DFT results

Hf₅C₄N (R3̄m) was studied in r²SCAN, where its atomic volume equals 12.3 Å3/atom.

In3AlN4 (P3m1) was studied in PET-OMat-S (machine-learned potential), where its atomic volume equals 14.7 Å3/atom.

AgCu₃O₂ (R3̄m) was studied in GGA-PBE, where its atomic volume equals 14.8 Å3/atom.

GeSi₃ (P6̄m2) was studied in Tersoff (force field), where its atomic volume equals 20.6 Å3/atom.

Within GFN1-xTB (tight binding), willemite-II Si₃N₄ (at 5 GPa) is found to have an atomic volume of 10.2 Å3/atom. In experiments on Si3N4 (P63/m) at ambient pressure, the volume is 10.39 Å³/atom (200 K, diffraction).

Ga₃AlO₆ (R3) was studied in MACE-MPA-0 (machine-learned potential), where its atomic volume equals 9.6 Å3/atom.

Within GGA-PBEsol, Nb₄VC₂N₃ (Cm) (-3% biaxial strain in the (001) plane) is found to have an atomic volume of 10.0 Å3/atom.

Fe2Pt3Ni3 (C2/m) (-1% biaxial strain in the (001) plane) was studied in MACE-MPA-0 (machine-learned potential), where its atomic volume equals 13.1 Å3/atom.